LiPbLaHf3O9 (space group P3m1) was studied in MACE-MPA-0 (machine-learned potential) (remark: without LO-TO splitting), where its maximum zone-center phonon frequency (no LO-TO splitting) equals 795 1/cm.
HfZrS2Se2 (space group #6) (under uniaxial strain of +0.8% in the [010] direction) was studied in PET-OMat-S+D3(BJ) (machine-learned potential), where its strain-induced change in total energy equals 0.526 meV atom⁻¹ and its uniaxial stress (tension positive) equals 0.910 GPa.
NaCuPdH4 (space group #119) was studied in PET-OMAD-S (machine-learned potential), where its mean atomic volume equals 10 Å³ per atom.
Within CHGNet 0.3.0 (machine-learned potential), NbMoGe2Si2 (space group #22) (under uniaxial strain of -1.5% in the [100] direction) is found to have a mean atomic volume of 15 Å³ per atom.
Within DFT-PBEsol, TiTaNbN3 (space group P3m1) (at 20 GPa) is found to have a relative volume variation of -5.292 %.
Within optB88-vdW, LaPd2Ge2 (space group I4/mmm) is found to have a DOS within ~0.2 eV of EF of 0.547 states/eV per atom.
Within DFT-PBE, AlSb (space group #216) is found to have a Voigt–Reuss–Hill shear modulus of 29.08 GPa, a Young's modulus (Voigt–Reuss–Hill average) of 73.03 GPa, a stiffness matrix element C11 of 77.14 GPa, a stiffness matrix element C12 of 36.20 GPa and a stiffness matrix element C44 of 36.79 GPa. In the lab, it shows a shear modulus of 31.9 GPa, a Young's modulus of 79.4 GPa (zincblende, isotropic polycrystal average), a C11 of 87.65 GPa, a C12 of 44.27 GPa (single crystal, 300 K) and a C44 of 41.6 GPa (300 K).
tetragonal BaTiO3 (space group P4mm) (+1.5% biaxial strain in the (001) plane) was studied in GW (G₀W₀@PBE), where its calculated electronic band gap equals 3.2 eV. When unstrained BaTiO3 (P4mm) is measured, the band gap is 3.25 eV.
WMo (space group #65) was studied in DFT-PBE, where its ρ_calc equals 14.57 g/cm^3, its average distance from each atom to its closest neighbor equals 2.741 angstrom, its cell length a equals 3.172 angstrom, its cell parameter along the b axis equals 4.496 angstrom, its lattice constant c equals 4.471 angstrom and its shortest W nearest-neighbor distance equals 2.741 angstrom.
Within PBE+D3(BJ), MoSSe (space group P-6m2) (+0.8% biaxial strain in the (0001) plane) (remark: doubtful) is found to have an average electronic part of the relative permittivity of 13.90.
monoclinic NiP2 (ε_biax = +0.8% in the (100) plane) was studied in DFT (LDA) (remark: without LO-TO splitting), where its maximum zone-center phonon frequency (no LO-TO splitting) equals 461 1/cm.
Within DFT-PBEsol, Al2InGa3Sb6 (space group #157) (ε_biax = +2.4% in the (0001) plane) is found to have an out-of-plane strain normal to (0001) of -1.109 %.
Within PET-OMat-S (machine-learned potential), matlockite PbFCl (under 1 GPa) is found to have a mean atomic volume of 21 Å³ per atom. As measured, PbFCl (P4/nmm) at ambient pressure has a volume of 20.31 Å³/atom (diffraction).
Within AM05, Ni3Cu3Sn2 (space group #166) is found to have a DOS within ~0.2 eV of EF of 0.430 states/eV per atom.
Within PBE0, Sn3SSe2 (space group #65) (remark: doubtful: it includes the strain energy of another functional's geometry) is found to have a ΔE relative to the I4/mmm configuration of 1.017 meV atom⁻¹.
Within DFT-PBE, ZrMoGeSi3 (space group #38) (under uniaxial strain of -2.25% in the [100] direction) is found to have a DOS within ~0.2 eV of EF of 0.391 states/eV per atom.
AuPO2 (space group #166) was studied in DFT-PBEsol (remark: doubtful), where its DOS within ~0.2 eV of EF equals 0.104 states/eV per atom.
A 2D sheet of Ge2PBr (strained +2% along both in-plane axes) was studied in MACE-MPA-0 (machine-learned potential) (remark: without LO-TO splitting), where its maximum zone-center phonon frequency (no LO-TO splitting) equals 348 1/cm.
Ru3IrCo3 (space group #156) (under uniaxial strain of -1% in the [0001] direction) was studied in PET-OMat-S (machine-learned potential), where its strain-induced change in total energy equals 1.532 meV atom⁻¹ and its uniaxial stress (tension positive) equals -3.842 GPa.
As2FeAlO6 (space group R3m) was studied in DFT-PBEsol, where its ΔHf equals -1.6 eV per atom.
CsLaSn2O6 (space group #121) was studied in SevenNet-l3i5 (machine-learned potential), where its min. optical phonon freq. at Γ (imag. as negative) equals -115.5 1/cm.
RuIr3GeSi3 (space group #146) was studied in MACE-MPA-0 (machine-learned potential) (remark: without LO-TO splitting), where its maximum zone-center phonon frequency (no LO-TO splitting) equals 338 1/cm.
Co5Cu (space group #189) (under uniaxial strain of +1.2% in the [1-100] direction) was studied in DFT (LDA), where its net magnetic moment μ equals 1.3 μ_B/atom.
Eu3GeO5 (space group R3m) was studied in PBE+U, where its mean atomic volume equals 17 Å³ per atom.